cubic Ca2ZnSi in No. 225 by PET-OMat-S (machine-learned potential) (remark: without LO-TO splitting) → top zone-centre optical mode 197 cm⁻¹
tetragonal IrPtNi4Al6 in No. 107 by PBEsol (remark: without LO-TO splitting) → top zone-centre optical mode 369 cm⁻¹
orthorhombic Zr3Pt in No. 63 by PBEsol (remark: without LO-TO splitting) → top zone-centre optical mode 221 cm⁻¹
monoclinic Ni7Cu3 in No. 12 by MACE-MPA-0 (machine-learned potential) (remark: without LO-TO splitting) → top zone-centre optical mode 259 cm⁻¹
Ag2ZnSiTe4 in I-4 by r2SCAN (remark: without LO-TO splitting) → top zone-centre optical mode 336 cm⁻¹
InGa3P2Sb2 in Cmm2 by PBEsol (remark: without LO-TO splitting) → top zone-centre optical mode 312 cm⁻¹
tetragonal Pt3AgZn2 in No. 123 by PET-OMAD-S (machine-learned potential) (remark: without LO-TO splitting) → top zone-centre optical mode 220 cm⁻¹
cubic TaIrCo4 in No. 216 by r2SCAN (remark: doubtful; without LO-TO splitting) → top zone-centre optical mode 352 cm⁻¹
Sn3FeNi12 in P4/mmm by MACE-MPA-0 (machine-learned potential) (remark: without LO-TO splitting) → top zone-centre optical mode 256 cm⁻¹
cubic La3Li3Bi4 in No. 220 by MACE-MPA-0 (machine-learned potential) (remark: without LO-TO splitting) → top zone-centre optical mode 380 cm⁻¹
tetragonal SnGe9Si2 in No. 115 by GFN1-xTB (tight binding) (remark: without LO-TO splitting) → top zone-centre optical mode 313 cm⁻¹
orthorhombic RbAuSe in No. 63, -2% (001) biaxial strain by PBEsol (remark: without LO-TO splitting) → top zone-centre optical mode 235 cm⁻¹
cubic LaAu3O4 in No. 223 by vdW-DF (remark: without LO-TO splitting) → top zone-centre optical mode 414 cm⁻¹
rhombohedral zirconium orthogermanate in No. 166 by PBEsol (remark: without LO-TO splitting) → top zone-centre optical mode 565 cm⁻¹; vs experiment: ZrGeO4 (I41/a): highest zone-centre phonon = 802 cm⁻¹ (powder, Raman spectroscopy)
orthorhombic TaAu2 in No. 71 by EAM (force field) (remark: doubtful: it relaxed to a cell whose proportions differ from the given one's by over 8%; without LO-TO splitting) → top zone-centre optical mode 101 cm⁻¹
Cs2InBr5 in P4/mmm by LDA (remark: without LO-TO splitting) → top zone-centre optical mode 202 cm⁻¹
monoclinic Bi6GeTe3Se2 in No. 12 by PBEsol (remark: without LO-TO splitting) → top zone-centre optical mode 141 cm⁻¹
AuH4WNTe4 in I-4 by MACE-MPA-0+D3(BJ) (machine-learned potential) (remark: without LO-TO splitting) → top zone-centre optical mode 3164 cm⁻¹
orthorhombic ordered TiP0.25Sb0.625As0.125 in No. 42 by SevenNet-0 (machine-learned potential) (remark: doubtful: it relaxed to a cell whose proportions differ from the given one's by over 8%; without LO-TO splitting) → top zone-centre optical mode 314 cm⁻¹
rhombohedral CaTiH4 in No. 166 by HSE06 (remark: without LO-TO splitting) → top zone-centre optical mode 1503 cm⁻¹
SrBiSbB2O7 in R3 by MACE-MPA-0 (machine-learned potential) (remark: without LO-TO splitting) → top zone-centre optical mode 914 cm⁻¹
Sr2PtCd in R3m by PBEsol (remark: without LO-TO splitting) → top zone-centre optical mode 168 cm⁻¹
trigonal RbLiHfF6 in No. 149 by vdW-DF-C09 (remark: without LO-TO splitting) → top zone-centre optical mode 581 cm⁻¹
tetragonal Nb7Si in No. 139 by MACE-MPA-0 (machine-learned potential) (remark: without LO-TO splitting) → top zone-centre optical mode 255 cm⁻¹